Simulation summary

In the lab, undoped Cu2ZnSnSe4 (I-4) shows a band gap of 1.0 eV (direct). With HSE, we obtain for Bi substituting for Cu in Cu2ZnSnSe4 in I-42m (1 in 10) a theoretical largest spacing between adjacent energy levels near the Fermi level of 0.530 eV and a theoretical electronic gap between occupied and empty levels of 0.000 eV. As measured, undoped ZrO2 (P21/c) has a band gap of 5.5 eV. Calculations on a substitutional Si impurity at the O site (Si_O) (3-fold site) in monoclinic zirconia in P21/c (1 in 16) with GGA-PBEsol yield a theoretical largest spacing between adjacent energy levels near the Fermi level of 1.836 eV and a theoretical electronic gap between occupied and empty levels of 0.857 eV. With rMS-RPBEl, we obtain for a substitutional Hg impurity at the Sb site (Hg_Sb) (site 3 of 4) in Ge2Sb4SeTe7 in Pm (1 in 8) a theoretical largest spacing between adjacent energy levels near the Fermi level of 0.212 eV and a theoretical electronic gap between occupied and empty levels of 0.000 eV. With DD-r2SCANH, we obtain for a substitutional Cl impurity at the O site (Cl_O) (site 3 of 3) in GeS2O8 in C2/m (1 in 24) (remark: doubtful) a theoretical largest spacing between adjacent energy levels near the Fermi level of 4.175 eV. With GGA-PBEsol, we obtain for Si substituting for Ge (site 2 of 2) in SnGe3Se8 in C2 (16.7% Si) a theoretical largest spacing between adjacent energy levels near the Fermi level of 1.296 eV and a theoretical electronic gap between occupied and empty levels of 1.296 eV. Calculations on a neutral O vacancy defect (Va_O) (site 3 of 5) in Ni2VPO7 in Cm (33-atom cell) with GW (G0W0@r2SCAN) yield a theoretical largest spacing between adjacent energy levels near the Fermi level of 2.899 eV and a theoretical electronic gap between occupied and empty levels of 2.899 eV. With HSE, we obtain for a substitutional Pb impurity at the Bi site (Pb_Bi) (6-fold site) in ScBi3O6 in P21/c (1 in 12) a theoretical largest spacing between adjacent energy levels near the Fermi level of 1.752 eV, a theoretical electronic gap between occupied and empty levels of 0.853 eV, a total magnetization of the cell of 1 μB and a maximum site-projected spin moment of 0.208 μB. Measurements on undoped InSb (zincblende, F-43m) find a band gap of 0.18 eV (298 K). With r2SCAN0, we obtain for a substitutional Mo impurity at the In site (Mo_In) in indium antimonide (1 in 16) (remark: doubtful: the k-mesh, or the interpolation on it, may be too coarse) a theoretical largest spacing between adjacent energy levels near the Fermi level of 0.707 eV, a theoretical electronic gap between occupied and empty levels of 0.707 eV, a total magnetization of the cell of 3 μB and a maximum site-projected spin moment of 2.014 μB. Calculations on a neutral Zn-on-Se antisite (next to 1 Cd and 3 Mg) in Mg2CdZn2Se5 in P1 (30-atom cell) with DD-r2SCANH (remark: doubtful: the moment doesn't fit the electron count, so bands are partly filled on this k-mesh) yield a theoretical largest spacing between adjacent energy levels near the Fermi level of 0.799 eV, a theoretical electronic gap between occupied and empty levels of 0.000 eV, a total magnetization of the cell of 1.5 μB and a maximum site-projected spin moment of 0.220 μB. When undoped CdS (P63mc) is measured, the band gap is 2.58 eV (at 1.3 K). Calculations on a substitutional Ge impurity at the S site (Ge_S) in wurtzite cadmium sulfide (1 in 24) with HSE yield a theoretical largest spacing between adjacent energy levels near the Fermi level of 1.065 eV, a theoretical electronic gap between occupied and empty levels of 1.065 eV, a total magnetization of the cell of 2 μB and a maximum site-projected spin moment of 0.537 μB. Experimentally, undoped TiO2 (rutile, P42/mnm) has a band gap of 3.03 eV. With HSE, we obtain for a substitutional Y impurity at the Ti site (Y_Ti) in rutile titanium dioxide (1 in 8) (remark: doubtful: a missing or small moment may come from starting with too little spin, or none) a theoretical largest spacing between adjacent energy levels near the Fermi level of 3.431 eV and a theoretical electronic gap between occupied and empty levels of 0.000 eV. Calculations on YInSe2 in R-3m with vdW-DF2 yield a theoretical largest spacing between adjacent energy levels near the Fermi level of 0.897 eV and a theoretical electronic gap between occupied and empty levels of 0.897 eV. With HSE, we obtain for NaHgPO4 in Cmcm a theoretical largest spacing between adjacent energy levels near the Fermi level of 3.337 eV and a theoretical electronic gap between occupied and empty levels of 3.337 eV. Calculations on a neutral Se vacancy defect (Vac_Se) (site 4 of 6) in Cd5ZnSe6 in P1 (24-atom cell) with rSCAN yield a theoretical largest spacing between adjacent energy levels near the Fermi level of 1.270 eV and a theoretical electronic gap between occupied and empty levels of 1.270 eV. With HSE, we obtain for a neutral Cd interstitial in CdHgZn6Te8 in Cm (32-atom cell) a theoretical largest spacing between adjacent energy levels near the Fermi level of 1.107 eV and a theoretical electronic gap between occupied and empty levels of 1.107 eV. With GGA-PBEsol, we obtain for a substitutional Tl impurity at the Rb site (Tl_Rb) in perovskite RbUO3 (1 in 7) a theoretical largest spacing between adjacent energy levels near the Fermi level of 2.161 eV and a theoretical electronic gap between occupied and empty levels of 0.294 eV.